Computed values

alpha-tin(II) oxide, +3% biaxial strain parallel to (001)
functional: LDA
mean atomic volume: 17 Å3/atom
experiment: unstrained SnO (P4/nmm): volume 18.13 Å³/atom (296 K, diffraction)

α-Ti [P63/mmc], +1.5% uniaxial strain along [0001]
functional: GFN1-xTB (tight binding)
mean atomic volume: 18 Å3/atom
experiment: unstrained Ti (P63/mmc): volume 17.66 Å³/atom (diffraction)

lithium metatantalate [Cmcm]
functional: SevenNet-l3i5+D3(BJ) (machine-learned potential)
mean atomic volume: 14 Å3/atom
experiment: LiTaO3 (R3c): volume 10.57 Å³/atom (293 K, diffraction)

NbCu2LaBa2O8 [P4/mmm]
functional: MACE-MPA-0 (machine-learned potential)
mean atomic volume: 14 Å3/atom

diindium monoxide [Pn-3m]
functional: revPBE+D3(BJ)
mean atomic volume: 22 Å3/atom

LiNbS2 [P-6m2], -1.5% biaxial strain in the (0001) plane
functional: SevenNet-0 (machine-learned potential)
mean atomic volume: 16 Å3/atom
experiment: unstrained LiNbS2 (P63/mmc): volume 15.49 Å³/atom (diffraction)

Bi2MnCa [I-4m2], [100] axis strained uniaxially by +1.5%
functional: PET-OMat-S (machine-learned potential)
mean atomic volume: 28 Å3/atom
experiment: unstrained Bi2MnCa (P4/nmm): volume 28.05 Å³/atom (diffraction)

YCl [Pm-3m]
functional: rev-vdW-DF2
mean atomic volume: 20 Å3/atom